Calculated properties

Formula	Symmetry	System	Functional	Remark	Result	observed
Co3Ni4Cu	P4mm	-	EAM (force field)	-	atomic volume 11.1 A^3/atom	-
CsHgIBr2	P4/mmm	-	DFT-PBEsol	-	DOS within ~0.2 eV of EF 0.151 states/eV per atom	-
K2FeSn2O6	C2221	-	DFT-r2SCAN	-	magnetic moment 0.37 Bohr magnetons per atom	-
NaBiS2	R-3m	-	HSE06@PBE	-	computed minimum vertical band gap 2.252 eV	NaBiS2 (alloy, Fm-3m): band gap 1.4 eV (nanostructure, optical absorption)
Pt	-	1.5 GPa	DFT-PBEsol	-	length of lattice vector a 3.910 Å; ρ 21.68 g/cc; ⟨dNN⟩ 2.765 Å; d_min(Pt–first shell) 2.765 Å; maximum distance from Pt to its first-shell neighbors 2.765 Å; ΔV/V0 -0.509 %	Pt (cubic, Fm-3m) at ambient pressure: density 21450 kg/m³ (293 K); Pt (fcc, Fm-3m) at ambient pressure: a = 3.92 Å
ordered Sn0.125Si0.875C	Pm	-	DFT-PBE	-	d_min(C–first shell) 1.829 Å; maximum distance from C to its first-shell neighbors 2.137 Å	-
ordered Hf0.25Zr0.5Ti0.25O2	Pm	+2.4% (001) biaxial strain, out-of-plane dimension fixed	DFT-PBEsol	-	⟨dNN⟩ 2.025 Å; d_min(Zr–first shell) 2.068 Å; maximum distance from Zr to its first-shell neighbors 2.361 Å	-
InGaPAs	Pm	-3% biaxial strain in the (100) plane	DFT (LDA)	-	atomic volume 22.5 A^3/atom	-
Cr2OTeI2	Pmm2	-	DFT-r2SCAN	doubtful: it includes the strain energy of another functional's geometry	formation enthalpy -0.70 eV/atom	-
Sc4AlN5	I4/mmm	-	CHGNet 0.3.0 (machine-learned potential)	without LO-TO splitting	top zone-centre optical mode 656 cm-1	-
RbCuTe	P4/nmm	-0.5% biaxial strain in the (001) plane	DFT-PBE	-	computed band gap 0.56 eV	-
PbSrHfSnO6	P4/mmm	-	vdW-DF-C09	-	atomic volume 13.9 A^3/atom	-
FeB-type ZrSi	-	-	DFT-PBEsol	-	DOS within ~0.4 eV of EF 0.310 states/eV per atom	-
CoAg2Cu	Pmm2	+3% biaxial strain in the (001) plane	DFT-PBE	doubtful	average band velocity magnitude at EF 2.595 10⁵ m/s	-
L10 NiPt	P4/mmm	-	DFT-PBEsol	-	DOS within ~0.2 eV of EF 1.490 states/eV per atom; average band velocity magnitude at EF 3.290 10⁵ m/s; spin polarisation near the Fermi level -50.36 %; largest atomic spin magnetic moment 0.745 μ_B	Ni0.5Pt0.5 (alloy, Fm-3m): ordered moment 0.28 μB (for Ni, magnetic diffuse neutron scattering)
rock-salt NaCl	Fm-3m	-	PBE+D3	-	atomic volume 22.9 A^3/atom	volume 22.43 Å³/atom (diffraction)